Calculated properties

formula; space group; system; theory; remark; result; experimental value
Cd4S2TeSe; P4mm; -; SevenNet-l3i5 (machine-learned potential); doubtful: it includes the strain energy of another functional's geometry; formation energy -0.43 eV/atom; -
CuZn2GaS4; I-42m; +2% uniaxial strain along [001], other dimensions held; r²SCAN; without LO-TO splitting; ω_max(Γ) 345 cm⁻¹; -
NbTaHf2C4; I4/mmm; -; GGA-PBE; doubtful; energy relative to the P4/mmm ordering 5.369 meV per atom; -
K2Cs2NCl; Pm; on the lattice of Cs2Rb2NCl; PBE+D3(BJ); -; density of states within about 0.4 eV of the Fermi energy 0.286 states/eV per atom; -
Pb2O3; P21/c; +3.6% uniaxial strain along [100]; PET-MAD-S 1.6 (machine-learned potential); -; atomic volume 15.9 Å³/atom; unstrained Pb2O3 (P21/c): volume 15.28 Å³/atom (diffraction)
SnVS4; P2/m; -1.6% uniaxial strain along [001]; PBE+D3(BJ); -; "lattice constant a 5.456 Å; b-axis lattice constant 3.454 Å; cell length c 6.168 Å; calculated density 4.256 g/cc; mean nearest-neighbour distance 2.404 Å; min. V–1NN distance 2.359 Å"; -
ZnMn2S3; C2/m; C2/m order; GGA-PBEsol; not the ground state; "density of states within about 0.4 eV of the Fermi energy 0.532 states/eV per atom; DOS spin polarization near EF -25.98 %; max. atomic spin moment ms 3.897 Bohr magnetons; energy relative to the Immm ordering 3.113 meV per atom"; -
TaHf2S5Se; Cm; -1.5% biaxial strain in the (001) plane; PBE+D3(BJ); -; "maximum first-shell Ta–neighbour separation r_max 2.590 Å; (001) out-of-plane strain 0.576 %"; -
NbCoO4; Cmmm; -; PET-OMat-S (machine-learned potential); -; atomic volume 10.7 Å³/atom; NbCoO4 (C2/m): volume 11.76 Å³/atom (diffraction)
GeSiO4; I41md; -; TPSS; doubtful: it includes the strain energy of another functional's geometry; formation energy -2.18 eV/atom; -
AlGa5NAs5; Pm; -; PET-OMat-S (machine-learned potential); -; "arithmetic mean of the Voigt and Reuss shear moduli 41.76 GPa; aggregate Young's modulus Y (VRH) 104.1 GPa; Poisson's ratio (Voigt–Reuss–Hill average) 0.247; empirically predicted hardness HV 6.305 GPa; longitudinal acoustic velocity (polycrystalline average) 4.984 km s⁻¹; polycrystalline shear wave velocity 2.889 km s⁻¹"; -
S; P3221; -; DFT-LDA; -; calculated electronic band gap 1.59 eV; S (Fddd): band gap 2.5 eV
GaInCu2O4; Pnnm; +2% biaxial strain in the (100) plane; GGA-PBE; doubtful: the gap is so narrow that the bands may be inverted; CBM effective mass 0.43 m_0; -
GaAgOS; P3m1; at 7.5 GPa; GGA-PBE; doubtful; average Fermi velocity 3.063 10⁵ m/s; -
Ga3AlPAs3; Cm; -; r²SCAN; -; CBM effective mass 0.11 m_0; -
Tl2ClBr; P4/mmm; -; MACE-MPA-0 (machine-learned potential); -; formation energy -1.02 eV/atom; -
KRbAu2; Fm-3m; -; PET-OMAD-S (machine-learned potential); -; atomic volume 31.0 Å³/atom; -
B2 IrLu; Pm-3m; +1% biaxial strain in the (001) plane, other dimensions held; GGA-PBEsol; -; "energy difference ΔE with respect to the unstrained lattice 3.580 meV per atom; mean in-plane stress (negative in compression) 3.526 GPa"; -
Co5Fe3B4; Amm2; +2% uniaxial strain along [010]; PET-OMat-S (machine-learned potential); -; atomic volume 8.9 Å³/atom; -
Al4As3P; P-43m; -; GGA-PBE; -; CBM effective mass 0.31 m_0; -
chalcopyrite MgSiN2; -; -; MACE-MPA-0+D3(BJ) (machine-learned potential); -; atomic volume 10.5 Å³/atom; -
FeNiSn2; P6/mmm; at 12 GPa; PET-OMat-S (machine-learned potential); -; atomic volume 16.2 Å³/atom; -
α-quartz SiO2; P3221; at 3 GPa; DFT-LDA; -; atomic volume 11.5 Å³/atom; SiO2 (P3221) at ambient pressure: volume 12.55 Å³/atom (diffraction)
Cd4N6ICl; C2; -; GGA-PBE; -; atomic volume 15.5 Å³/atom; -